Calculated properties

- Tl6SCl4 (P4/mnc, No. 128): r2SCAN+rVV10 and r2SCAN mean longitudinal polar phonon 22 meV
- Pr3TiSb5 (P63/mcm): r2SCAN plasma energy (a) 2.1 eV, plasma energy (c) 4.7 eV
- Cu3ScS3 (R-3, No. 148), conduction-band electrons: HSE06 + spin-orbit coupling Seebeck coefficient at 600 K (doping 1e+18 per cm³) -705 μV/K, Seebeck coefficient at 600 K (doping 1e+19 per cm³) -507 μV/K, Seebeck coefficient at 600 K (doping 1e+20 per cm³) -311 μV/K, Seebeck coefficient at 600 K (doping 1e+21 per cm³) -132 μV/K
- Sr4Ir6O19 (I23, No. 197): r2SCAN (remark: may be too low, without LO-TO splitting) highest phonon frequency 723 cm-1
- PbCl2-type ThS2 (Pnma): r2SCAN theoretical least direct gap 1.42 eV, theoretical band gap with spin-orbit coupling 1.35 eV
- BeSnN2 (I-42d, No. 122): r2SCAN highest polar longitudinal frequency 803 cm-1
- La2O2(SeO3) (Pc, No. 7): r2SCAN (remark: signs depend on the cell's orientation) ions' part of the Pockels coefficient (r31) 2.05 pm/V, ions' part of the Pockels coefficient (r11) 1.57 pm/V, ions' part of the Pockels coefficient (r33) 0.86 pm/V, ions' part of the Pockels coefficient (r13) 0.55 pm/V, ions' part of the Pockels coefficient (r51) 0.33 pm/V, ions' part of the Pockels coefficient (r53) 0.25 pm/V
- SrCo4O8 (C2/m, No. 12): r2SCAN+U (remark: without LO-TO splitting) top optical phonon 626 cm⁻¹
- NaNbSe2 (P63/mmc, No. 194), p-type transport: HSE06 + spin-orbit coupling Seebeck coefficient at 600 K (doping 1e+18 per cm³) 595 μV/K, Seebeck coefficient at 600 K (doping 1e+19 per cm³) 398 μV/K, Seebeck coefficient at 600 K (doping 1e+20 per cm³) 214 μV/K, Seebeck coefficient at 600 K (doping 1e+21 per cm³) 74 μV/K
- ordered Mg0.5Zn0.5S (Cm, No. 8): r2SCAN mean on site force constant (Mg) 118 N/m, mean on site force constant (Zn) 106 N/m, mean on site force constant (S) 140 N/m
- TlHgCl3 (Pnma, No. 62), conduction-band electrons: HSE06 + spin-orbit coupling highest power factor over relaxation time (300 K) 8.6 ×10¹⁰ W/(m K² s), highest power factor over relaxation time (600 K) 16 ×10¹⁰ W/(m K² s), highest power factor over relaxation time (900 K) 20 ×10¹⁰ W/(m K² s)
- La3GaOS5 (Pnma, No. 62): r2SCAN mean longitudinal polar phonon 37 meV
- CdMn3Br8 (R-3m), at 300 K: r2SCAN+U+rVV10 median free path (heat carriers) 21 nm, median speed (heat carriers) 1.8 km/s, median lifetime (heat carriers) 11 ps
- A15 Mo3Al (Pm-3n, No. 223): r2SCAN rms displacement along one axis at 0 K (Mo) 0.031 Å, rms displacement along one axis at 0 K (Al) 0.046 Å
- YCuSnS3 (P21/m, No. 11): r2SCAN strongest infrared line 210 cm-1, strongest infrared line's intensity 773 km/mol, total infrared intensity 2948 km/mol, highest polar longitudinal frequency 321 cm-1
- CsErP2O7 (P21/c, No. 14): r2SCAN rms displacement at 298 K (P, a) 0.087 Å, rms displacement at 298 K (P, b) 0.085 Å, rms displacement at 298 K (P, c) 0.082 Å, rms displacement at 298 K (O, a) 0.118 Å, rms displacement at 298 K (O, b) 0.117 Å, rms displacement at 298 K (O, c) 0.121 Å
- MnIn2F8 (C2/m), at 300 K: r2SCAN+U lattice thermal conductivity 2.5 W/(m K), isotopically pure lattice thermal conductivity 2.5 W/(m K), lattice thermal conductivity in 100 nm grains 2.2 W/(m K), lattice thermal diffusivity 0.94 mm²/s, isochoric heat capacity 2.65 MJ/(m³ K), heat capacity weighted anharmonic linewidth percent of frequency 5.4
- PtSe2 (R-3m, No. 166), T = 300 K: r2SCAN+rVV10 median speed (heat carriers along the best direction) 2.1 km/s, median lifetime (heat carriers along the best direction) 54 ps
- Ba4Mn3O10 (Cmce, No. 64), T = 300 K: r2SCAN+U lattice thermal conductivity 3.0 W/(m K), isotopically pure lattice thermal conductivity 3.0 W/(m K), lattice thermal conductivity in 100 nm grains 2.3 W/(m K), lattice thermal diffusivity 1.3 mm²/s, isochoric heat capacity 2.36 MJ/(m³ K), heat capacity weighted anharmonic linewidth percent of frequency 1.9
- chalcopyrite AgGaSe2 (I-42d, No. 122), T = 300 K: r2SCAN+rVV10 median free path (heat carriers) 4.1 nm, median speed (heat carriers) 1.3 km/s, median lifetime (heat carriers) 3.4 ps
- SiAsTe3 (R-3, No. 148), conduction-band electrons: r2SCAN + spin-orbit coupling (remark: The undoped crystal's own electrons and holes change the coefficient by 10 μV/K or more up to 10¹⁹ per cm³ at 900 K, and the second set's often at heavier doping and lower temperature too. Those values hang on the gap, and on giving electrons and holes the same relaxation time. r2SCAN usually makes a gap too narrow. HSE06 gives these bands a gap of 0.89 eV) Seebeck coefficient at 900 K (doping 1e+18 per cm³) -218 μV/K, Seebeck coefficient at 900 K (doping 1e+19 per cm³) -408 μV/K, Seebeck coefficient at 900 K (doping 1e+20 per cm³) -248 μV/K, Seebeck coefficient at 900 K (doping 1e+21 per cm³) -98 μV/K
- PrOI (P4/nmm, No. 129): r2SCAN and r2SCAN+rVV10 highest polar longitudinal frequency 536 cm-1
- CeHf3O8 (P-1): r2SCAN band edge's slope at 300 K (conduction edge at a fixed lattice) -0.04 meV/K, band edge's zero point shift (conduction edge at a fixed lattice) -768 meV, band edge's shift at 300 K (conduction edge at a fixed lattice) -766 meV
- GeMoO4 (I41md): r2SCAN+U and HSE06 largest shear thickness coupling k2 0.3 %, largest clamped film e31f 0.37 C/m², largest harvesting figure 0.8 GPa
- MgTiF6 (R-3, No. 148), conduction-band electrons: HSE06 + spin-orbit coupling (remark: The electrons are so heavy that they may hop rather than move in bands, which the calculation assumes) Seebeck coefficient at 600 K (doping 1e+18 per cm³) -931 μV/K, Seebeck coefficient at 600 K (doping 1e+19 per cm³) -733 μV/K, Seebeck coefficient at 600 K (doping 1e+20 per cm³) -534 μV/K, Seebeck coefficient at 600 K (doping 1e+21 per cm³) -335 μV/K
- chalcopyrite CuAlS2 (I-42d, No. 122), Cu 2p core level, reference: copper, in space group 225: r2SCAN binding energy from the valence band top 932.27 eV, binding energy shift -0.43 eV, initial state part of the shift -1.68 eV, screening part of the shift 1.24 eV
- YBiMg2O6 (R3, No. 146): r2SCAN mean on site force constant (Y) 235 N/m, mean on site force constant (Bi) 471 N/m, mean on site force constant (Mg) 160 N/m, mean on site force constant (O) 183 N/m
- Sr2MgWN4 (Pmmn, No. 59), conduction-band electrons: r2SCAN + spin-orbit coupling highest power factor over relaxation time (300 K) 6.8 ×10¹⁰ W/(m K² s), highest power factor over relaxation time (600 K) 16 ×10¹⁰ W/(m K² s), highest power factor over relaxation time (900 K) 26 ×10¹⁰ W/(m K² s)
- Tl3BO3 (P63/m, No. 176): r2SCAN volume 20.1 Å³ per atom [expt.: volume = 20.09 Å³/atom (diffraction)]
- half-Heusler LiMgAs, p-type transport: r2SCAN + spin-orbit coupling Seebeck coefficient at 900 K (doping 1e+18 per cm³) 713 μV/K, Seebeck coefficient at 900 K (doping 1e+19 per cm³) 516 μV/K, Seebeck coefficient at 900 K (doping 1e+20 per cm³) 322 μV/K, Seebeck coefficient at 900 K (doping 1e+21 per cm³) 155 μV/K
- HP-Bi2O3, conduction-band electrons: r2SCAN + spin-orbit coupling highest power factor over relaxation time (300 K) 4.2 ×10¹⁰ W/(m K² s), highest power factor over relaxation time (600 K) 11 ×10¹⁰ W/(m K² s), highest power factor over relaxation time (900 K) 19 ×10¹⁰ W/(m K² s)
- half-Heusler HfNiSn: r2SCAN elastic constant (C11) 266 GPa, elastic constant (C12) 75.2 GPa, elastic constant (C44) 81.3 GPa